Computed values

| Crystal | Space group | System | Theory | Remark | Result | observed |
|---|---|---|---|---|---|---|
| Te₂O₃F₂ | P1̄, no. 2 | biaxial ε∥ = +1%, (001) plane | r2SCAN+D3(BJ) | - | a-axis lattice constant 5.160 Å; lattice constant b 6.304 Å; unit-cell edge length c 6.827 Å; calculated density 5.537 g/cm³; ⟨dNN⟩ 1.915 Å; minimum first-shell distance around O 1.884 Å | Te2O3F2 (P-1): a = 5.153, b = 6.257, c = 6.888 Å (single crystal, single-crystal X-ray diffraction, on the paper's own axes) |
| TeSe₂ | C2/m, no. 12 | +1% axial strain in the [001] direction | r2SCAN+D3(BJ) | - | a-axis lattice constant 7.952 Å; lattice constant b 3.935 Å; unit-cell edge length c 5.387 Å; calculated density 5.629 g/cm³; ⟨dNN⟩ 2.549 Å; minimum first-shell distance around Se 2.402 Å | - |
| ordered In₀.₅Al₀.₅BN₂ | Pm, no. 6 | -1.5% axial strain in the [001] direction | r2SCAN | - | a-axis lattice constant 4.767 Å; lattice constant b 2.902 Å; unit-cell edge length c 5.197 Å; calculated density 5.069 g/cm³; ⟨dNN⟩ 1.690 Å; minimum first-shell distance around Al 1.892 Å | - |
| PbCdO2 | Pnma | at 8 GPa | r2SCAN | doubtful: two programs disagree under PBEsol | a-axis lattice constant 5.740 Å | - |
| TaNbMoP3 | R3 | - | r2SCAN | - | a-axis lattice constant 5.719 Å; unit-cell edge length c 9.785 Å; calculated density 8.318 g/cm³; ⟨dNN⟩ 2.502 Å | - |
| HfGe | P63/mmc | - | r2SCAN | - | a-axis lattice constant 4.014 Å; unit-cell edge length c 5.635 Å; calculated density 10.61 g/cm³; ⟨dNN⟩ 2.712 Å | - |
| SrCaGe2Se4 | P2/m | -2.4% biaxial strain in the (001) plane | r2SCAN | - | a-axis lattice constant 7.050 Å; lattice constant b 4.068 Å; unit-cell edge length c 7.353 Å; calculated density 4.893 g/cm³; ⟨dNN⟩ 2.875 Å; minimum first-shell distance around Ca 2.966 Å | - |
| Ga2Sc2AlN5 | R3m | at 3 GPa | r2SCAN | - | a-axis lattice constant 3.035 Å; unit-cell edge length c 36.98 Å; calculated density 5.511 g/cm³; ⟨dNN⟩ 2.127 Å; minimum first-shell distance around Ga 2.108 Å; distance from Ga to its farthest first-shell neighbor 2.141 Å | - |
| B2 CoFe | Pm-3m | -3% biaxial strain in the (111) plane | r2SCAN | - | a-axis lattice constant 2.798 Å; calculated density 8.712 g/cm³; ⟨dNN⟩ 2.397 Å; minimum first-shell distance around Fe 2.397 Å; distance from Fe to its farthest first-shell neighbor 2.500 Å; lattice strain perpendicular to the (111) planes 1.731 % | unstrained CoFe (wairauite, Pm-3m): density 8.2 g/cm³; unstrained CoFe (CsCl type (B2), Pm-3m): a = 2.855 Å |
| ordered InTe₀.₂₅Se₀.₅S₀.₂₅ | Pm, no. 6 | - | r2SCAN+D3(BJ) | - | a-axis lattice constant 7.003 Å; lattice constant b 4.063 Å; unit-cell edge length c 8.948 Å; calculated density 5.253 g/cm³; ⟨dNN⟩ 2.626 Å; β (conventional cell) 105.3 degrees | - |
| PdCaF₆ | Fm3̄m, no. 225 | biaxial ε∥ = +2%, (111) plane | r2SCAN | - | a-axis lattice constant 8.310 Å; calculated density 3.020 g/cm³; ⟨dNN⟩ 1.951 Å; minimum first-shell distance around F 1.909 Å; distance from F to its farthest first-shell neighbor 1.909 Å; lattice strain perpendicular to the (111) planes -3.124 % | unstrained PdCaF6 (LiSbF6 type, R-3): density 3.81 g/cm³ (X-ray) |
| PtSrSiGe₂ | Fmm2, no. 42 | - | r2SCAN | - | a-axis lattice constant 6.308 Å; lattice constant b 6.313 Å; unit-cell edge length c 9.961 Å; calculated density 7.636 g/cm³; ⟨dNN⟩ 2.619 Å; avg. distance from Ge to its 4 NNs 2.586 Å | - |
| Pd₂Ta | Immm, no. 71 | biaxial ε∥ = -2.25%, (100) plane | r2SCAN | - | a-axis lattice constant 2.976 Å; lattice constant b 3.754 Å; unit-cell edge length c 8.254 Å; calculated density 14.18 g/cm³; ⟨dNN⟩ 2.739 Å; minimum first-shell distance around Ta 2.757 Å | Pd2Ta (Immm): a = 2.896, b = 3.79, c = 8.397 Å (diffraction, on the paper's own axes) |
| NaErSe2 | R-3m | - | PBEsol | - | a-axis lattice constant 4.092 Å; unit-cell edge length c 20.45 Å; calculated density 5.851 g/cm³; ⟨dNN⟩ 2.872 Å | a = 4.088 Å (300 K, powder X-ray diffraction) |
| BiYNa₂O₄ | P2/m, no. 10 | at a pressure of 7.5 GPa | r2SCAN | - | a-axis lattice constant 5.650 Å; lattice constant b 3.390 Å; unit-cell edge length c 5.915 Å; calculated density 6.371 g/cm³; ⟨dNN⟩ 2.318 Å; minimum first-shell distance around Bi 2.358 Å | - |
| oxygen | P4₂/mnm, no. 136 | - | r2SCAN+D3(BJ) | doubtful | a-axis lattice constant 4.558 Å; unit-cell edge length c 3.457 Å; ⟨dNN⟩ 1.206 Å | - |
| Na₂Te₅ | C2/m, no. 12 | - | r2SCAN | - | a-axis lattice constant 9.964 Å; lattice constant b 8.788 Å; unit-cell edge length c 5.906 Å; calculated density 4.736 g/cm³; ⟨dNN⟩ 2.966 Å; β (conventional cell) 112.0 degrees | - |
| AuGeTe4 | C2/m | - | PBEsol | - | a-axis lattice constant 12.63 Å; lattice constant b 4.175 Å; unit-cell edge length c 7.085 Å; calculated density 8.325 g/cm³; ⟨dNN⟩ 2.814 Å; β (conventional cell) 123.6 degrees | - |
| calcium peroxide | C2/c, no. 15 | +1% axial strain in the [010] direction | r2SCAN | - | a-axis lattice constant 7.070 Å; lattice constant b 3.593 Å; unit-cell edge length c 6.670 Å; calculated density 3.228 g/cm³; ⟨dNN⟩ 1.789 Å; minimum first-shell distance around O 1.490 Å | unstrained CaO2 (I4/mmm): density 3.23 g/cm³ |
| GaAu₂MgBa | I4̄m2, no. 119 | - | r2SCAN | - | a-axis lattice constant 4.470 Å; unit-cell edge length c 12.01 Å; calculated density 8.653 g/cm³; ⟨dNN⟩ 2.858 Å | - |
| ThOHI | R-3m | - | r2SCAN+D3(BJ) | - | a-axis lattice constant 3.992 Å; unit-cell edge length c 34.50 Å; calculated density 7.865 g/cm³; ⟨dNN⟩ 2.534 Å | - |
| ordered Mg₀.₂₅Cd₀.₇₅Se₀.₅Te₀.₅ | P3m1, no. 156 | at a pressure of 8 GPa | PBEsol | - | a-axis lattice constant 4.229 Å; unit-cell edge length c 13.94 Å; calculated density 5.961 g/cm³; ⟨dNN⟩ 2.573 Å; average distance from the Cd site to its 4 nearest neighbors 2.590 Å | - |
| scandium triiodide | R3̄, no. 148 | biaxial ε∥ = +3%, (0001) plane | r2SCAN+D3(BJ) | - | a-axis lattice constant 7.405 Å; unit-cell edge length c 20.30 Å; calculated density 4.398 g/cm³; ⟨dNN⟩ 2.900 Å; minimum first-shell distance around I 2.900 Å; distance from I to its farthest first-shell neighbor 2.902 Å | unstrained ScI3 (BiI3 type, R-3): a = 7.149, c = 20.401 Å; unstrained ScI3 (R-3): density 4.65 g/cm³ |
| silver aluminum disulfide | P3m1, no. 156 | biaxial ε∥ = +1.5%, (0001) plane | r2SCAN | - | a-axis lattice constant 3.570 Å; unit-cell edge length c 6.798 Å; calculated density 4.404 g/cm³; ⟨dNN⟩ 2.426 Å; minimum first-shell distance around Ag 2.427 Å; distance from Ag to its farthest first-shell neighbor 2.709 Å | unstrained AgAlS2 (chalcopyrite, I-42d): density 3.94 g/cm³; unstrained AgAlS2 (P3m1): a = 3.5, c = 6.84 Å (diffraction) |